Computed values

With r2SCAN meta-GGA, we obtain for NpB2C (R-3m) an average DOS within approximately ±0.4 eV of the Fermi level of 0.530 states/eV per atom, a spin polarization P close to the Fermi level of 58.10 % and a largest on-site spin moment of 3.352 Bohr magnetons. Measurements on NpB2C (R-3m) find an ordered moment of 0.3 μB (for Np, 4 K, 237Np Mössbauer spectroscopy).

Calculations on Cl substituting for S (next to 2 Hf and 1 Sn) in HfSnS4 (C2/m) (1 in 24) with HSE06+D3(BJ) yield a substitution energy E_sub of -0.8 eV.

Calculations on a (110) film of MgSbSe2Br (about 11 Å thick (on the ordered crystal's own axes), with I for the outermost Br) with DFT-LDA yield an IP of 5.9 eV.

With HSE06 hybrid DFT, we obtain for a Ti-for-Sn substitution in stannite copper cadmium tin sulfide (sublattice concentration 1/4) a calculated largest energy gap near the Fermi level of 1.616 eV and a calculated electronic gap between occupied and empty levels of 1.616 eV. Measurements on undoped Cu2CdSnS4 (stannite, I-42m) find a band gap of 1.29 eV (direct).

Calculations on a (111)-oriented Rb2RuI6 surface (Fm-3m, #225) (12.7 Å thick) with r²SCAN+rVV10 yield a work function Φ of 5.5 eV.

Calculations on Ca2Mg2Ag5Au3In4 (Cm, #8) with DFT (PBEsol) yield a mean atomic volume of 20 Å³ per atom.

Calculations on the (11-20) surface of Pt3Ag (R-3m) (8.3 Å film) with HSE06 hybrid DFT yield a work function Φ of 4.9 eV.

With r²SCAN+D3(BJ), we obtain for the (010) surface of ZnSe (Pmmn) (12.3 Å film) (remark: doubtful: it includes the strain energy of another functional's geometry) a surface energy σ of 0.3 J/m². In the lab, ZnSe (F-43m) shows a surface energy of 0.6 J/m² ((110) face, fracture energy, fracture experiments).

With r2SCAN meta-GGA, we obtain for a (100)-oriented CrRh3 surface (I4/mmm, #139) (5.6 Å thick) (remark: doubtful) a work function Φ of 4.7 eV.

Calculations on InAlTe3 (R3m, #160) with r²SCAN+rVV10 yield a cell parameter a of 4.129 Å and a c of 29.54 Å.

With DFT (PBEsol), we obtain for the (0001) surface of UPt3 (P63/mmc) (7.4 Å film) a magnetization M of 0.4 Bohr magnetons per atom.

With r2SCAN meta-GGA, we obtain for neutral H at an interstitial site in Nb3W5 (Im-3m, #229) (32-atom cell, Nb-rich growth conditions) an E_form of 0.1 eV.

Calculations on HfTa4C2N2 (C2/m, #12) with PET-OMAD-S (machine-learned potential) yield a bulk modulus K of 252 GPa.

With DFT (PBEsol), we obtain for a neutral Y antisite on the Na site in NaYCoWO6 (P2_1, #4) (40-atom cell, μi = μi(pure element)) an E_form of -3.3 eV.

Calculations on Pt2S3Se (C2/m) with SevenNet-0+D3(BJ) (machine-learned potential) (remark: doubtful: it relaxed to a cell whose proportions differ from the given one's by over 8%) yield a heat of formation of -0.4 eV atom⁻¹.

Calculations on ordered MgAs1.75P0.25 (P1, #1) with DFT (PBEsol) yield an average electronic part of the relative permittivity of 9.158 and a direction-averaged n(0) of 3.026.

With HSE06 hybrid DFT, we obtain for Al substituting for In (site 1 of 5) in In5GaP4Sb2 (Pm) (1 in 10) a calculated largest energy gap near the Fermi level of 0.383 eV and a calculated electronic gap between occupied and empty levels of 0.383 eV.

Calculations on a (11-20) slab of Sc2C (discandium carbide) (P-3m1, #164) (6.6 Å thick) with DFT (PBEsol) yield a surface energy σ of 1.7 J/m².

Calculations on a neutral As vacancy (next to 2 Al and 2 In) in ordered In0.75Al0.25As (P-4m2, #115) (32-atom cell, μi = μi(pure element)) with HSE06 hybrid DFT (remark: doubtful: it includes the strain energy of another functional's geometry) yield an E_form of 3.6 eV.

With DFT-LDA, we obtain for MgZr3Ir2NiGa2 (Amm2, #38) an average DOS within approximately ±0.4 eV of the Fermi level of 0.578 states/eV per atom.

With HSE06 hybrid DFT, we obtain for a (001)-oriented Pd7ZnSb2As2 surface (I4/mmm, #139) (14.9 Å thick) a calculated energy band gap of 0.0 eV.

With r2SCAN meta-GGA, we obtain for the (11-20) surface of Ru2Co (P-6m2) (4.0 Å film) a mean NN distance of 2.452 Å, a z_max − z_min of the slab's atomic positions of 2.494 Å and a shortest interatomic distance of 2.326 Å.

With r2SCAN meta-GGA, we obtain for a (100)-oriented Hf2ZrN surface (Cmmm, #65) (9.6 Å thick) a mean NN distance of 2.227 Å, a z_max − z_min of the slab's atomic positions of 7.594 Å and a shortest interatomic distance of 2.178 Å.

Calculations on an Ag-for-Au substitution in CaAu2Zn2Ga2 (R-3m, #166) (dopant: Ag, 12.5%) with r2SCAN meta-GGA yield an average DOS within approximately ±0.4 eV of the Fermi level of 0.351 states/eV per atom.